DFT results

compound & symmetry & system & measured & method & remark & result \\
\hline
tetragonal InBN$_{2}$ & P-4m2, #115 & biaxially strained by +1.5% in the (110) plane, cell otherwise fixed & - & PET-MAD-S 1.6 (machine-learned potential) & - & energy difference ΔE with respect to the unstrained lattice 7.220 meV atom⁻¹; mean in-plane normal stress in the tension-positive convention 7.494 GPa \\
orthorhombic Cs$_{2}$Pb$_{2}$I$_{2}$Cl$_{3}$Br & Amm2, #38 & under +3.6% shear between [100] and [001] & - & DFT-PBEsol & - & energy difference ΔE with respect to the unstrained lattice 0.709 meV atom⁻¹; τ 0.168 GPa \\
Hf2TiTe6 & P-3m1 & +2% biaxial strain in the (0001) plane & - & rVV10 & - & DOS near E$_{F}$ (about ±0.2 eV) 0.398 states/eV per atom; energy difference ΔE with respect to the unstrained lattice 6.519 meV atom⁻¹; mean in-plane normal stress in the tension-positive convention 1.646 GPa \\
hexagonal PdGaO$_{2}$ & P6$_{3}$/mmc, #194 & - & - & MS2 & doubtful: it includes the strain energy of another functional's geometry & formation energy -1.3 eV/atom \\
tetragonal ScGaAlN$_{3}$ & I4mm, #107 & - & - & DFT (r2SCAN) & - & volume per atom 10 A^3/atom \\
tetragonal CsKH$_{2}$I$_{4}$ & I422, #97 & - & - & r²SCAN+SOC & - & formation energy -1.0 eV/atom \\
TiRhZn & P-3m1 & - & - & DFT-PBEsol & - & in-plane ρ$_{0}$ × λ (⊥ c) 16.86 10⁻¹⁶ Ω m²; out-of-plane (c-axis) ρλ product 23.27 10⁻¹⁶ Ω m²; Poisson's ratio (Voigt–Reuss–Hill average) 0.378; longitudinal wave velocity of the polycrystalline aggregate 5.307 km/s; v$_{t}$ (polycrystal) 2.353 km/s; elastic-constant Debye temperature T$_{D}$ 326.8 K \\
AlB2-type MgB2 & P6/mmm & - & - & HSE12 & - & DOS near E$_{F}$ (about ±0.4 eV) 0.165 states/eV per atom \\
tetragonal CdLaCuGa$_{2}$ & I-4m2, #119 & - & - & MACE-MPA-0 (machine-learned potential) & - & Voigt–Reuss–Hill shear modulus 35.56 GPa; Young's modulus (Voigt–Reuss–Hill average) 90.82 GPa; stiffness matrix element C11 115.1 GPa; stiffness matrix element C12 36.64 GPa; stiffness matrix element C13 53.62 GPa; stiffness matrix element C33 93.61 GPa \\
orthorhombic CuMgO2 & Cmme & +1.5% [010] uniaxial strain & - & DFT-PBEsol & - & frequency of the lowest Γ-point optical mode (negative values denote imaginary frequencies) 122.2 1/cm \\
orthorhombic PbGe$_{2}$Si$_{2}$ & Imm2, #44 & fixed SnGe$_{2}$Si$_{2}$ cell & - & DFT-PBEsol & - & frequency of the lowest Γ-point optical mode (negative values denote imaginary frequencies) 29.30 1/cm \\
orthorhombic ordered Ga$_{0.125}$Al$_{0.875}$N & Cmmm, #65 & (001) plane strained biaxially by +2% & - & DFT (r2SCAN) & - & volume per atom 9 A^3/atom \\
rhombohedral RbAu$_{3}$Si & R3m, #160 & (11-20) plane strained biaxially by +1.5% & - & HISS & - & computed minimum direct band gap 0.266 eV; energy difference ΔE with respect to the unstrained lattice 3.049 meV atom⁻¹; mean in-plane normal stress in the tension-positive convention 1.384 GPa \\
tetragonal Co$_{2}$NiIn$_{3}$ & P4/mmm, #123 & - & - & BEEF-vdW & - & volume per atom 16 A^3/atom \\
NbNiSn & F-43m & at 4.5 GPa & - & hybrid DFT (HSE06) & - & DOS near E$_{F}$ (about ±0.2 eV) 0.714 states/eV per atom; average Fermi velocity 3.634 10⁵ m/s \\
tetragonal TaAu$_{3}$ & P4/nmm, #129 & - & - & DFT-PBEsol & - & formation energy 0.0 eV/atom \\
tetragonal CoFeSb & P4/nmm, #129 & - & - & hybrid DFT (HSE06) & - & volume per atom 16 A^3/atom \\
trigonal Zr$_{4}$S$_{3}$Se$_{2}$Te$_{3}$ & P3m1, #156 & fixed Mo$_{4}$S$_{3}$Se$_{2}$Te$_{3}$ cell & - & hybrid DFT (HSE06) & - & computed band gap E$_{g}$ 0.0 eV \\
monoclinic HfTe$_{2}$S & P2$_{1}$/m, #11 & - & - & mBEEF & doubtful: it includes the strain energy of another functional's geometry & formation energy -0.8 eV/atom \\
BaLa2Zn3 & P4/mmm & - & - & DFT (r2SCAN) & - & out-of-plane (c-axis) ρλ product 25.29 10⁻¹⁶ Ω m² \\
rhombohedral AlB$_{6}$N$_{4}$P$_{3}$ & R3m, #160 & - & - & GFN1-xTB (tight binding) & - & volume per atom 9 A^3/atom \\
thortveitite-type Sc$_{2}$Si$_{2}$O$_{7}$ & - & - & thermal conductivity = 9.3 W/(m K) (polycrystal, 295 K, steady-state thermoreflectance) & DFT-PBEsol & - & frequency of the lowest Γ-point optical mode (negative values denote imaginary frequencies) 136.4 1/cm; average lattice thermal conductivity at 300 K 8.680 W m-1 K-1; κ$_{l}$,avg (300 K, no isotope scattering) 8.692 W m-1 K-1 \\
orthorhombic Na$_{2}$PtS$_{2}$ & Cmc2$_{1}$, #36 & - & - & DFT-PBEsol & - & total (electronic + ionic) dielectric constant 12 \\
cubic AgSnBi & F-43m, #216 & - & - & OFR2 & - & volume per atom 27 A^3/atom \\